{"compound": "SrAg3", "space_group": "Pnma", "method": "r2SCAN+SOC", "mean atomic volume [Å³/atom]": 24}
{"compound": "Pd5Ag", "space_group": "C2/m", "system": "+1% biaxial strain parallel to (001)", "method": "DFT (LDA)", "mean atomic volume [Å³/atom]": 15}
{"compound": "Al2BP2As", "space_group": "I-4m2", "method": "DFT-PBEsol", "mean atomic volume [Å³/atom]": 18}
{"compound": "CaGa2Se2Te2", "space_group": "Cccm", "system": "+1.2% biaxial strain parallel to (001)", "method": "DFT-HSE06", "mean atomic volume [Å³/atom]": 29}
{"compound": "OsO2F4", "space_group": "P61", "method": "rVV10", "mean atomic volume [Å³/atom]": 13}
{"compound": "Nb4VB6", "space_group": "Cmmm", "method": "DFT-r2SCAN", "mean atomic volume [Å³/atom]": 10}
{"compound": "LiNbIrAl", "space_group": "P-42m", "system": "-1.6% biaxial strain parallel to (100)", "method": "DFT-HSE06", "mean atomic volume [Å³/atom]": 14}
{"compound": "W4Ta3Mo9", "space_group": "Pm-3m", "system": "+0.8% biaxial strain parallel to (110)", "method": "DFT-PBEsol", "mean atomic volume [Å³/atom]": 16}
{"compound": "Fe2Co4AlGa", "space_group": "P4/nmm", "method": "DFT-PBEsol", "mean atomic volume [Å³/atom]": 11}
{"compound": "Sr2Ca2SiGe", "space_group": "Imma", "method": "DFT-r2SCAN", "mean atomic volume [Å³/atom]": 32}
{"compound": "germanium-III", "method": "SevenNet-0 (machine-learned potential)", "mean atomic volume [Å³/atom]": 21, "experiment": "volume = 20.45 Å³/atom (diffraction)"}
{"compound": "YAlO2S", "space_group": "P4mm", "system": "-2.4% biaxial strain parallel to (001)", "method": "SevenNet-l3i5 (machine-learned potential)", "mean atomic volume [Å³/atom]": 14}
{"compound": "Cd3HgS2Se2", "space_group": "R3m", "method": "Stillinger-Weber (force field)", "mean atomic volume [Å³/atom]": 26}
{"compound": "Pb3Si5C6Ge2", "space_group": "P3m1", "method": "rev-vdW-DF2", "mean atomic volume [Å³/atom]": 16}
{"compound": "Ca4PtAg", "space_group": "C2/c", "system": "+2.4% biaxial strain parallel to (001)", "method": "DFT-PBEsol", "mean atomic volume [Å³/atom]": 30}
{"compound": "LaCrSe3", "space_group": "R-3", "method": "DFT-PBEsol", "mean atomic volume [Å³/atom]": 22}